Calculations on the (110) face of tetragonal ordered ZrIn₀.₅Al₀.₅ [#123] (4.3 Å slab) with r²SCAN+rVV10 yield an average DOS within approximately ±0.2 eV of the Fermi level of 1.792 states/eV per atom.
With DFT-r2SCAN, we obtain for substitutional As on the Sn site (site 2 of 3) in orthorhombic Ca₂RhIr₃Sn₄ [#21] (1 in every 12 substituted) a lattice parameter a of 6.275 angstrom, a lattice parameter b of 6.266 angstrom, a c-axis length of 10.78 angstrom, an average of the 4 shortest interatomic distances from the doping site of 2.476 angstrom and a ΔV/V (per-atom volumes) of -1.140 %.
Calculations on monoclinic Zr₃NbBi [#12] with r²SCAN+SOC (remark: doubtful: it includes the strain energy of another functional's geometry) yield a formation energy from the elements of -0.2 eV per atom.
With DFT-HSE06, we obtain for substitutional Te on the As site in trigonal Li₂ThAs₂ [#164] (1 in every 18 substituted) a calculated widest gap in the density of states around EF of 1.419 eV and a calculated E_LUMO − E_HOMO of 0.000 eV.
Calculations on a 2D slab of monoclinic W₂Mo₃S₄Se₆ [#8] (1-layer) with r²SCAN+D3(BJ) yield an average distance from each atom to its closest neighbor of 2.450 angstrom, a thickness excluding van der Waals radii of 3.531 angstrom, a lattice parameter a of 3.251 angstrom and a lattice parameter b of 28.10 angstrom.
With HSE06+D3(BJ), we obtain for a 2D slab of orthorhombic TaSe₂ [#64] (1-layer) a work function of 5.6 eV. Experiment gives TaSe2 (P63/mmc) a work function of 5.5 eV (film, 4 layers, in-situ ultraviolet photoemission).
Calculations on the (110) face of tetragonal Hf₄NbC₂N₃ [#107] (9.0 Å slab) with r²SCAN+SOC yield an average DOS within approximately ±0.2 eV of the Fermi level of 0.262 states/eV per atom.
Calculations on a neutral Hf vacancy (site 5 of 5) in trigonal Hf₅ZrC₃N₃ [#156] (36-atom host supercell) with r²SCAN+SOC yield an average DOS within approximately ±0.4 eV of the Fermi level of 0.154 states/eV per atom.